compound; symmetry; case; theory; remark; result; measured
calcium pyroselenite (001); C2/c; 8.0 Å thin film; r²SCAN; -; surface energy 0.27 J/m2; -
lithium niobite (LiNbO2); -; substitutional sodium on the lithium site (Na_Li), 25% Na substitution; GW (G₀W₀@HSE06); doubtful; calculated widest gap near the Fermi level 2.595 eV; -
potassium hexabromoosmate(IV); C2/m; -; r²SCAN; -; volume 31.2 Å³/atom; K2OsBr6 (Fm-3m): volume = 30.35 Å³/atom (diffraction)
MgHg2ZnTe4; R3m; substitutional bismuth on the tellurium site (Bi_Te) (next to 3 Hg and 1 Zn), 1/16 substitution; HSE; -; "calculated widest gap near the Fermi level 0.270 eV; calculated gap between filled and empty levels 0.000 eV"; -
CdZn2S3 (100); Imm2; 9.7 Å thin film; HISS; -; electron affinity 3.42 eV; -
VCr2Pt8 (001); Immm; 11.5 Å thin film; HSE; -; work function 4.97 eV; -
IrAl6Si2; P-62m; -; mBEEF; doubtful: it includes the strain energy of another functional's geometry; formation energy -0.29 eV/atom; -
ordered SnTe0.25S1.75; -; neutral tin monovacancy (V_Sn) (next to 6 S) in a sheet, 36 atoms/cell; SCAN+rVV10; doubtful; ionization energy 6.45 eV; -
KSrBr3; Cmcm; substitutional selenium on the bromine site (Se_Br) (next to 2 K and 2 Sr), 1/18 substitution; revTPSS; -; "net spin moment of the cell 1 μB; largest spin moment on one atom 0.508 μB"; -
ordered Mg0.25Cd0.75Te; Amm2; substitutional zinc on the cadmium site (Zn_Cd) (site 1 of 2), 1/12 substitution; HSE; -; substitution energy 0.01 eV; -
Pd4Ag5; I4/mmm; -; DFT-LDA; -; density of states within about 0.2 eV of the Fermi level 0.403 states/eV per atom; -
TaGe (001); P213; 12.7 Å thin film; GGA-PBEsol; -; surface energy 2.14 J/m2; -
ordered TaW4.5Mo0.5; P-3m1; -; r²SCAN; -; volume 16.1 Å³/atom; -
ZrTiAs2; P-3m1; -; DFT-LDA; -; density of states within about 0.2 eV of the Fermi level 0.376 states/eV per atom; -
CuAl3; P-3m1; -; r²SCAN+rVV10; -; density of states within about 0.4 eV of the Fermi level 0.334 states/eV per atom; -
Na2PtSe2; Cmc21; (100) surface, 3.7 Å film; GGA-PBEsol; -; electron affinity 3.02 eV; -
HfTaNb4B8; C2/m; -; PET-OMat-S (machine-learned potential); -; bulk modulus 264 GPa; -
Nb3MnSe6; P6322; -; r²SCAN; doubtful: the average over energy may be far from the value at the Fermi level itself, and can even change the other way; spin polarisation near the Fermi level 40.40 %; -
LaY4Al5 (101); P4/mmm; 10.6 Å thin film; PET-OMat-S (machine-learned potential); -; surface energy 1.11 J/m2; -
PbOsO3; I41/amd; neutral osmium self-interstitial (Os_i), pure-element reservoirs, 40-atom supercell; r²SCAN+SOC; doubtful: it includes the strain energy of another functional's geometry; formation energy 4.11 eV; -
NbMo2S2Se4; Cm; sheet, 2 layers; HSE12s; -; calculated band gap 0.00 eV; -
lutetium disilicate (010); P21/c; 15.9 Å thin film; HSE; -; surface energy 1.09 J/m2; -
Y2NiF8 (110); C2/m; 16.5 Å thin film; HSE03; -; ionization energy 7.64 eV; -
Sc3Ge2; R-3; neutral scandium self-interstitial (Sc_i), 30 atoms/cell; BEEF-vdW; -; density of states within about 0.4 eV of the Fermi level 0.804 states/eV per atom; -
HfNb2Al4; I4/mmm; -; r²SCAN; -; volume 17.3 Å³/atom; -
rock-salt neptunium monosulfide (001); -; 10.8 Å thin film; PBEsol+D4; -; surface energy 1.56 J/m2; -
Cd4ZnS3Se2; Cm; -; HSE; -; calculated smallest direct gap 1.815 eV; -
Mg4Ag3Ge; R-3m; -; GGA-PBEsol; -; formation energy -0.21 eV/atom; -
Nb2SnC; Cmcm; -; HSE; -; volume 15.7 Å³/atom; -
BaGaGeH; P3m1; (11-20) surface, 10.8 Å film; HSE; -; "distance between the film's outermost nuclei 10.93 Å; shortest distance between two atoms 1.632 Å"; -
ErMn2Si2 (100); I4/mmm; 7.7 Å thin film; GGA-PBEsol; -; surface energy 2.15 J/m2; -
CaPd4P2; P42/mnm; -; HSE; doubtful: it includes the strain energy of another functional's geometry; formation energy -0.86 eV/atom; -